DFT results

r2SCAN gives Ga3 Zn1 (space group Pm-3m, #221) a density of 6.75 g/cm³, an energy above competing phases of 129 meV/atom, a cohesive energy of 2.37 eV/atom and a states at Fermi level of 0.30 per eV per atom. r2SCAN+rVV10 predicts that the (100) face of Ag2 Ge1 S2 Se1 (space group Cmc2_1, #36) has a semilocal electron affinity of 4.67 eV and a semilocal ionisation energy of 5.57 eV. DD-r2SCANH with spin-orbit coupling predicts that Hf1 N2 Sr1 (space group P4/nmm, #129) has an excess of the least direct gap over the band gap by DD-r2SCANH of 0.00 eV. RPA, on RPBE's structures gives the (0001) face of C3 Ga1 Zr4 (space group P6_3/mmc, #194) an adsorption energy of CO in the RPA of -2.65 eV. a calculation of effective masses (r2SCAN on HSE06's structure, without spin-orbit coupling) gives MgZn2S3 (space group Cmc21) a distance from the electrons' edge to the other spin's of 0.00 eV, an electrons' distance to the next band at their edge of 0.94 eV, a holes' least distance to the next band, among the states near their edge of 0.00 eV, a hole mass in the lightest direction of 1.38 mₑ, a hole mass in the heaviest direction of 1.53 mₑ and a distance from the holes' edge to the other spin's of 0.00 eV. the study of a defect (r2SCAN, along one configuration coordinate) gives an indium-for-germanium substitution (In_Ge) in alpha-Ge3N4 a width of the defect's emission band at half its height, at 300 K of 0.54 eV and a defect's Huang-Rhys factor of 12.5. r2SCAN gives Al3 N4 Ti1 (space group Pm-3m, #221) a shear modulus of 210 GPa. r2SCAN+rVV10 predicts that NiAs-type MnSb (space group P6_3/mmc, #194) has a volume of 21.2 Å³ per atom. Experimentally, it has a volume of 21.42 Å³/atom (diffraction).